{"compound": "ScMn₄Ga₈", "space_group": "#139", "method": "r²SCAN", "remark": "the magnetic order is undecided", "maximum local magnetic moment [μB]": 2.74, "saturation magnetisation μ_0M_s [T]": 0.60, "spin polarization ratio at the Fermi energy (absolute value) [%]": 37, "energetic preference for ferromagnetism over the lowest-lying alternative ordering [meV per magnetic atom]": 3}
{"compound": "Li₃TaSe₄", "space_group": "#215", "method": "GGA-PBE", "formation energy from the elements [eV/atom]": -1.05}
{"compound": "Bi₂Si₂O₇", "space_group": "#2", "method": "r²SCAN", "average volume per atom [Å^3/atom]": 13.6}
{"compound": "MgBeF₄", "space_group": "#180", "method": "r²SCAN", "formation energy from the elements [eV/atom]": -3.56}
{"compound": "RbSbTe₂", "space_group": "#166", "method": "r²SCAN", "mass density [g/cm³]": 5.09, "formation energy ΔEcp relative to the most competing phases [meV atom⁻¹]": 13, "cohesive energy per atom [eV/atom]": 2.57}
{"compound": "SrTaSbO₆", "space_group": "#188", "method": "HSE", "calculated Eg^dir [eV]": 4.83}
{"compound": "potassium trichlorocuprate(II) (KCuCl₃)", "space_group": "#62", "method": "r²SCAN", "average volume per atom [Å^3/atom]": 23.5, "experiment": "KCuCl3 (P21/c): volume = 24.06 Å³/atom (diffraction)"}
{"compound": "Zn₂Ni₃SbO₈", "space_group": "#166", "method": "r²SCAN", "formation energy from the elements [eV/atom]": -1.44}
{"compound": "CsMnCl₄", "space_group": "#127", "method": "r²SCAN+U", "average volume per atom [Å^3/atom]": 31.1}
{"compound": "CaCrO₂", "space_group": "#13", "method": "GGA-PBE", "maximum local magnetic moment [μB]": 2.81, "saturation magnetisation μ_0M_s [T]": 0.00, "energetic preference for ferromagnetism over the lowest-lying alternative ordering [meV per magnetic atom]": -167.8}
{"compound": "RbLuMg₃Se₅", "space_group": "#160", "method": "GW (G₀W₀@r²SCAN)", "calculated band gap [eV]": 3.75}
{"compound": "uranium nitride bromide (UNBr)", "space_group": "#194", "method": "r²SCAN+rVV10", "calculated Eg^dir [eV]": 0.51}
{"compound": "chalcopyrite cadmium tin diphosphide", "method": "r²SCANh", "calculated band gap [eV]": 1.28, "experiment": "band gap = 1.17 eV (chalcopyrite, 298 K, direct)"}
{"compound": "CsLiSO₃·2H₂O", "space_group": "#8", "method": "r²SCAN", "mass density [g/cm³]": 2.79, "formation energy ΔEcp relative to the most competing phases [meV atom⁻¹]": 44, "cohesive energy per atom [eV/atom]": 3.87}
{"compound": "Mn2B", "space_group": "P6222", "method": "r²SCAN", "maximum local magnetic moment [μB]": 2.55, "saturation magnetisation μ_0M_s [T]": 0.00, "spin polarization ratio at the Fermi energy (absolute value) [%]": 0.0, "energetic preference for ferromagnetism over the lowest-lying alternative ordering [meV per magnetic atom]": -315}
{"compound": "Cr₃OsB₂", "space_group": "#8", "method": "r²SCAN", "average volume per atom [Å^3/atom]": 10.3}